{"compound": "monoclinic CrF2", "space_group": "#14", "system": "+2.25% uniaxial deformation along [100]", "method": "PBE", "magnetic moment per atom [μ_B/atom]": 1.3}
{"compound": "rhombohedral Ge5N8Sn", "space_group": "#166", "method": "r2SCAN", "a-axis length [Å]": 5.903, "unit-cell edge length c [Å]": 14.60, "crystallographic density D_x [g/cm^3]": 6.716, "mean distance to the closest neighbouring atom [Å]": 1.943, "d_min(Ge–first shell) [Å]": 1.892, "maximum first-shell Ge–neighbour separation r_max [Å]": 2.036}
{"compound": "trigonal Al3B2N6Y", "space_group": "#156", "method": "PET-MAD-S 1.6 (machine-learned potential)", "remark": "doubtful: it relaxed to a cell whose proportions differ from the given one's by over 8%; without LO-TO splitting", "maximum zone-center phonon frequency (no LO-TO splitting) [cm^-1]": 849}
{"compound": "AuZnAl", "space_group": "F-43m", "system": "on the lattice of PtZnAl", "method": "PBEsol", "calculated bandgap [eV]": 0.0}
{"compound": "orthorhombic Hf3O8Sn", "space_group": "#71", "method": "LAK", "electron band mass [m₀]": 0.55}
{"compound": "trigonal Se2TaTe2W", "space_group": "#156", "method": "PBE", "remark": "doubtful: it includes the strain energy of another functional's geometry", "formation energy [eV/atom]": -0.4}
{"compound": "orthorhombic Li2Nb2O7Sr", "space_group": "#63", "system": "+1.5% (001) biaxial strain, out-of-plane dimension fixed", "method": "PBE", "mean distance to the closest neighbouring atom [Å]": 2.033, "d_min(O–first shell) [Å]": 1.875, "maximum first-shell O–neighbour separation r_max [Å]": 2.271}
{"compound": "trigonal Mo4S5Se3", "space_group": "#156", "method": "PET-MAD-S 1.6+D3(BJ) (machine-learned potential)", "cell volume per atom [A^3/atom]": 19}
{"compound": "OZn", "system": "ε_biax = +3% in the (11-20) plane", "method": "PBE", "(11-20) out-of-plane strain [%]": -2.916}
{"compound": "rhombohedral Co8NbTaTi2", "space_group": "#160", "method": "MACE-MPA-0 (machine-learned potential)", "formation energy [eV/atom]": -0.2}
{"compound": "PbSiCS", "system": "sheet", "method": "HSE06", "calculated minimum vertical band gap [eV]": 1.219}
{"compound": "ZrTi3Si4", "space_group": "Pm", "system": "+1% biaxial strain in the (001) plane", "method": "r2SCAN", "cell volume per atom [A^3/atom]": 16}
{"compound": "monoclinic Ag5CuSn2", "space_group": "#6", "method": "r2SCAN", "cell volume per atom [A^3/atom]": 18}
{"compound": "hcp Cu", "system": "+1.6% (0001) biaxial strain, out-of-plane dimension fixed", "method": "SevenNet-0 (machine-learned potential)", "minimum optical phonon frequency ω_min at the Γ point (imaginary modes negative) [cm^-1]": 101.3}
{"compound": "rock-salt BaSe", "space_group": "Fm-3m", "system": "at 1.5 GPa", "method": "vdW-DF2", "cell volume per atom [A^3/atom]": 38, "experiment": "BaSe (Fm-3m) at ambient pressure: volume = 35.94 Å³/atom (diffraction)"}
{"compound": "orthorhombic HfSi8TaTi6", "space_group": "#25", "method": "PBE", "remark": "doubtful: it includes the strain energy of another functional's geometry", "formation energy [eV/atom]": -0.5}
{"compound": "tetragonal FeIr3Ni3Pt", "space_group": "#115", "method": "r2SCAN", "magnetic moment per atom [μ_B/atom]": 0.6}
{"compound": "beta-Cr2N", "system": "ε_biax = -0.75% in the (0001) plane", "method": "PET-OMAD-S (machine-learned potential)", "strain energy per atom [meV atom⁻¹]": 1.091, "average of the two in-plane principal stresses (tension taken as positive) [GPa]": -2.593}
{"compound": "rhombohedral BiCo3InS2", "space_group": "#166", "method": "MACE-MPA-0 (machine-learned potential)", "G_VRH [GPa]": 52.14, "Hill-averaged Young's modulus [GPa]": 130.2, "elastic stiffness constant C11 [GPa]": 139.8, "elastic stiffness constant C12 [GPa]": 42.68, "elastic stiffness constant C13 [GPa]": 58.11, "elastic stiffness constant C33 [GPa]": 195.1}
{"compound": "In5PAs4", "space_group": "R3m", "method": "LDA", "remark": "doubtful: it includes the strain energy of another functional's geometry", "formation energy [eV/atom]": -0.2}
{"compound": "cubic CMg3Te", "space_group": "#221", "system": "ε_biax = +2.4% in the (001) plane", "method": "LDA", "strain energy per atom [meV atom⁻¹]": 8.981, "average of the two in-plane principal stresses (tension taken as positive) [GPa]": 3.421}
{"compound": "TeO3", "space_group": "R-3c", "system": "at 15 GPa", "method": "GW (G0W0 from PBE)", "calculated minimum vertical band gap [eV]": 3.280}
{"compound": "barium monoferrite (BaFe2S4)", "space_group": "#87", "system": "ε_biax = +0.8% in the (001) plane", "method": "r2SCAN", "maximum local spin moment [Bohr magnetons]": 3.251, "strain energy per atom [meV atom⁻¹]": 0.566, "average of the two in-plane principal stresses (tension taken as positive) [GPa]": 0.588, "hole effective mass m_h* harmonically averaged over directions [m₀]": 1.763}
{"compound": "MgVPI", "space_group": "P4/mmm", "method": "PET-OMat-S (machine-learned potential)", "bulk modulus K [GPa]": 59}
{"compound": "monoclinic S3SeZn4", "space_group": "#6", "method": "PET-OMat-S (machine-learned potential)", "cell volume per atom [A^3/atom]": 21}
{"compound": "Si2CGe", "space_group": "R3m", "system": "+0.8% biaxial strain in the (0001) plane", "method": "PBE", "density of states within about 0.2 eV of the Fermi energy [states/eV per atom]": 0.204, "average of the two in-plane principal stresses (tension taken as positive) [GPa]": 0.819}
{"compound": "monoclinic O2Si", "space_group": "#12", "method": "TPSS", "remark": "doubtful: it includes the strain energy of another functional's geometry", "ΔE vs. anatase [meV atom⁻¹]": 39.11}
{"compound": "orthorhombic AgBiI4", "space_group": "#74", "system": "under +4.5% shear between [100] and [001]", "method": "r2SCAN", "remark": "doubtful", "hole effective mass m_h* harmonically averaged over directions [m₀]": 1.209}
{"compound": "cubic TeY", "space_group": "#216", "method": "revPBE", "cell volume per atom [A^3/atom]": 41, "experiment": "TeY (Fm-3m): volume = 28.57 Å³/atom (diffraction)"}
{"compound": "rhombohedral Ga2MgO4", "space_group": "#160", "method": "PBE", "crystallographic density D_x [g/cm^3]": 5.066, "mean distance to the closest neighbouring atom [Å]": 1.956, "a-axis length [Å]": 5.961, "unit-cell edge length c [Å]": 14.55, "minimum pair distance r_min around Ga sites [Å]": 1.911, "experiment": "Ga2MgO4 (inverse spinel, Fd-3m): density = 5.33 g/cm³"}
{"compound": "15R-SZn", "space_group": "#160", "method": "PBEsol", "a-axis length [Å]": 3.783, "unit-cell edge length c [Å]": 46.43, "crystallographic density D_x [g/cm^3]": 4.217, "mean distance to the closest neighbouring atom [Å]": 2.318, "d_min(Zn–first shell) [Å]": 2.317, "maximum first-shell Zn–neighbour separation r_max [Å]": 2.322, "experiment": "a = 3.82, c = 46.8 Å (15R, hexagonal axes); SZn (phase not stated): density = 4.1 g/cm³"}
{"compound": "cubic Fe", "space_group": "#229", "system": "initial structure: BCC", "method": "MEAM (force field)", "G_VRH [GPa]": 86.20, "Hill-averaged Young's modulus [GPa]": 221.9, "elastic stiffness constant C11 [GPa]": 242.3, "elastic stiffness constant C12 [GPa]": 139.0, "elastic stiffness constant C44 [GPa]": 121.5, "experiment": "shear modulus = 78 GPa (polycrystal, 300 K), Young's modulus = 212 GPa (polycrystal, 293 K, flexural resonance), C11 = 228 GPa (bcc, single crystal, 298 K), C12 = 146.5 GPa (α, single crystal, 293 K, ultrasonic), C44 = 116 GPa (bcc, 250 K)"}